FeSi-type ruthenium monosilicide
functional: PBEsol
cell parameter a: 4.696 Å
density: 8.286 g/cm^3
nearest-neighbor distance averaged over all atoms: 2.386 Å
shortest Ru nearest-neighbor distance: 2.386 Å
experimental value: a = 4.701 Å (powder), density 8.3 g/cm³ (cubic, T^4)

KTaO2S (space group P4mm)
functional: PBEsol
electron effective mass: 0.50 m_e

CaPCl (space group I4mm)
functional: optB88-vdW
remark: without LO-TO splitting
highest-frequency Γ mode without LO–TO splitting: 316 cm^-1

Al$_{2}$FeLa$_{3}$O$_{9}$ (space group P4/mmm)
functional: LDA
remark: doubtful: the k-mesh, or the interpolation on it, may be too coarse
total magnetic moment per atom: 0.17 μ_B/atom

AlGa$_{2}$In$_{3}$N$_{6}$ (space group Cm), [001]–[010] shear strain: +1.2%
functional: PBE
strain energy per atom: 0.416 meV atom⁻¹
shear stress σ$_{s}$: 0.819 GPa

BePb2S2Se (space group P3m1)
functional: PET-OMAD-S (machine-learned potential)
remark: without LO-TO splitting
highest-frequency Γ mode without LO–TO splitting: 438 cm^-1

fluorite titania
functional: LAK
remark: doubtful: it includes the strain energy of another functional's geometry
relative total energy (P21/c phase taken as zero): 228.4 meV atom⁻¹

chalcopyrite GaInP$_{2}$, (001)-plane biaxial strain: +3%
functional: r2SCAN
calculated energy gap: 1.28 eV
experimental value: unstrained Ga0.5In0.5P (alloy, F-43m): band gap 1.9 eV (298 K, direct, random alloy (disordered Ga/In))

GaIn$_{4}$ScN$_{6}$ (space group C2/m), (001)-plane biaxial strain: -0.8%
functional: PBEsol
mean atomic volume: 11.8 Å^3/atom

mullite-type Al$_{4}$Bi$_{2}$O$_{9}$, (001)-plane biaxial strain: -2%
functional: PBEsol
electron effective mass: 0.56 m_e

ReTaTe$_{4}$ (space group P$\bar{6}$m2), external pressure of 4 GPa
functional: r2SCAN
DOS within ~0.2 eV of E$_{F}$: 0.773 states/eV per atom

PtSnSSe$_{3}$, ultrathin sheet
functional: PBEsol
calculated energy gap: 0.78 eV

Mn$_{2}$CsP$_{2}$ (space group I4/mmm)
functional: PET-OMat-S (machine-learned potential)
mean atomic volume: 21.7 Å^3/atom
experimental value: volume 23.87 Å³/atom (diffraction)

NbTiSr$_{2}$O$_{6}$ (space group P4/mmm), (110)-plane biaxial strain: +2.4%
functional: PBEsol
cell parameter a: 5.628 Å
lattice parameter c: 4.066 Å
density: 5.316 g/cm^3
nearest-neighbor distance averaged over all atoms: 2.153 Å
minimum first-shell coordination distance d$_{min}$ of Ti: 1.942 Å
longest Ti–neighbour distance in the first coordination sphere: 2.033 Å

TiCuCsN$_{2}$ (space group P$\bar{4}$m2)
functional: PBE
directionally averaged hole effective mass (harmonic mean): 0.845 m_e

Ge2SiN4 (space group Imma), started as Imma (form 1)
functional: MACE-MPA-0 (machine-learned potential)
mean atomic volume: 9.5 Å^3/atom

Ti$_{2}$PbSrO$_{6}$ (space group Fm$\bar{3}$m), uniaxial [111] strain of +1.5%
functional: HSE06
calculated energy gap: 3.20 eV
experimental value: Pb0.5Sr0.5TiO3 (alloy): optical gap 3.55 eV (film)

NbRuO4 (space group Cmmm)
functional: PBE+U
DOS within ~0.2 eV of E$_{F}$: 0.572 states/eV per atom
spin polarization ratio near the Fermi energy: -44.78 %
highest spin magnetic moment among all atomic sites: 0.612 Bohr magnetons

rock-salt cesium fluoride (space group Fm$\bar{3}$m), (001)-plane biaxial strain: +2%
functional: PBEsol+D3
mean atomic volume: 26.6 Å^3/atom
experimental value: unstrained CsF (Fm-3m): volume 27.11 Å³/atom (diffraction)

W3Mo (space group C2/m), Immm order
functional: EAM (force field)
ΔE vs. P2/m order: 3.319 meV atom⁻¹

CdHgSTe (space group P3m1), -0.5% biaxial strain in the (0001) plane
functional: TASK
remark: doubtful: so small a gap may close between the k-points
calculated energy gap: 0.09 eV

Sb$_{2}$B$_{3}$N$_{5}$ (space group R3m), uniaxial [0001] strain of -1%
functional: PBEsol
mean atomic volume: 9.4 Å^3/atom

cubic perovskite NbBaO$_{3}$ (space group Pm$\bar{3}$m)
functional: r2SCAN
remark: doubtful: two programs disagree under PBEsol
VRH Poisson's ratio: 0.276
longitudinal wave velocity of the polycrystalline aggregate: 6.855 km s⁻¹

ThHf2O6 (space group P-31m)
functional: PBEsol
low-frequency dielectric constant: 23.1

orthorhombic zinc silicon nitride (space group Pna2$_{1}$), [010]–[001] shear strain: +4.5%
functional: PBE
directionally averaged hole effective mass (harmonic mean): 1.166 m_e
strain energy per atom: 7.339 meV atom⁻¹
shear stress σ$_{s}$: 4.935 GPa

L21 SnFeRu$_{2}$
functional: PET-OMat-S (machine-learned potential)
isotropic shear modulus μ (Hill approximation): 83.86 GPa
VRH Young's modulus: 220.6 GPa
elastic stiffness constant C$_{11}$: 282.5 GPa
elastic stiffness constant C$_{12}$: 157.3 GPa
elastic stiffness constant C$_{44}$: 102.0 GPa
VRH Poisson's ratio: 0.315

W3MoSi8 (space group C2/m)
functional: PET-OMat-S (machine-learned potential)
lowest optical-branch frequency at the BZ center (negative for an imaginary mode): 136.9 cm^-1

Tm2MnB2 (space group Pnma)
functional: PBE
ΔE$_{f}$: -0.11 eV/atom

MoTiSSe$_{3}$ (space group P3m1)
functional: PBE+D3(BJ)
remark: doubtful
DOS within ~0.2 eV of E$_{F}$: 0.261 states/eV per atom

AgCu2Al (space group Fm-3m)
functional: PBE
calculated energy gap: 0.00 eV

AlB$_{3}$N$_{4}$ (space group P$\bar{4}$m2), (110)-plane biaxial strain: +1.5%
functional: GFN1-xTB (tight binding)
directionally averaged hole effective mass (harmonic mean): 1.432 m_e
strain energy per atom: 5.368 meV atom⁻¹
average in-plane stress (σ$_{xx}$ + σ$_{yy}$)/2 (tensile > 0): 7.821 GPa

Y2TaNbO8 (space group C2), +0.75% uniaxial strain along [001]
functional: r2SCAN
directionally averaged hole effective mass (harmonic mean): 1.790 m_e